Simulation summary

Q: What does DFT (PBEsol) give for the (001) surface of Sc6MnGa5 (Immm) (13.9 Å film)?
A: The density of states within about 0.2 eV of the Fermi energy is 0.445 states/eV per atom.

Q: What does HSE06 hybrid DFT give for neutral interstitial Se (Se_i) in LaSnSe (I4/mmm) (supercell size: 30 atoms, reference: pure elements) (remark: doubtful: it includes the strain energy of another functional's geometry)?
A: The ΔEf is -0.6 eV.

Q: What does RS-DDH give for Mg2PdO4 (Imma)?
A: The calculated width of the largest electronic gap close to EF is 2.819 eV and the calculated E_LUMO − E_HOMO is 2.819 eV.

Q: What does DFT-LDA give for Mn substituting for Cu (site 4 of 4) in Pt3Cu4Al (R3m) (25% Mn)?
A: The density of states within about 0.4 eV of the Fermi energy is 0.729 states/eV per atom, the spin polarisation near the Fermi level is 8.51 %, the total spin magnetic moment of the cell is 3.224 Bohr magnetons and the largest local spin magnetic moment μ_spin is 2.997 Bohr magnetons.

Q: What does revPBE0 give for ordered Sn0.25Si0.75O2 (P-4m2) (remark: doubtful: it includes the strain energy of another functional's geometry)?
A: The excess enthalpy over a mechanical mixture of Fd-3m SiO2 and Fd-3m SnO2 is 32.94 meV atom⁻¹.

Q: What does DFT (PBEsol) give for Ti2Au2C (R-3m) (remark: without LO-TO splitting)?
A: The highest-frequency Γ mode without LO–TO splitting is 677 cm⁻¹.

Task: estimate the vdW-DF3-opt2 result for a V11Mo(001) slab (Immm) (slab thickness = 6.3 Å).
Answer: WF 5.0 eV

Q: What does DFT (PBEsol) give for the (100) surface of Co2PtPd (P4/nmm) (6.6 Å film)?
A: The mean nearest-neighbour distance is 2.448 Å, the distance between the top and bottom atomic planes of the slab is 5.478 Å and the shortest interatomic distance is 2.319 Å.

Task: estimate the HISS result for AsTe (Fm-3m).
Answer: density of states within about 0.4 eV of the Fermi energy 0.432 states/eV per atom

Task: estimate the r2SCANh result for a Fe-for-Te substitution (FeTe) in paratellurite (TeO2) (1 out of 16).
Answer: calculated width of the largest electronic gap close to EF 1.306 eV, calculated E_LUMO − E_HOMO 1.306 eV, total spin magnetic moment of the cell 4 Bohr magnetons and largest local spin magnetic moment μ_spin 3.197 Bohr magnetons
In the lab, TeO2 (P41212) shows an optical gap of 3.69 eV (from a Tauc plot for an indirect gap, at room temperature, by diffuse reflectance, on a powder).

Q: What does r2SCAN meta-GGA give for PuOF (P4/nmm)?
A: The largest local spin magnetic moment μ_spin is 4.986 Bohr magnetons.

Task: estimate the r2SCAN meta-GGA result for Sn substituting for Bi in Zr6FeBi2 (P31m) (1 in 6) (remark: doubtful: the cells may differ in a second way, such as a distortion that only some of them made, so their differences needn't come from the stated change).
Answer: density of states within about 0.4 eV of the Fermi energy 0.873 states/eV per atom

Task: estimate the SCAN result for S substituting for O (next to 1 Cd and 5 Mg) in Mg3CdO4 (Cmmm) (1 in 16) (remark: doubtful: it includes the strain energy of another functional's geometry).
Answer: ΔE_sub 3.9 eV

Task: estimate the DFT (PBEsol) result for the (110) surface of RbPS3 (Immm) (21.4 Å film).
Answer: electron affinity χ 3.4 eV

Q: What does r2SCAN meta-GGA give for an In2AlPSb2(100) slab (I-4m2) (slab thickness = 6.6 Å)?
A: The ionisation energy is 4.9 eV.

Task: estimate the DFT-LDA result for As substituting for S in a sheet of Hf2SSe3 (12.5% As) (remark: doubtful).
Answer: WF 6.0 eV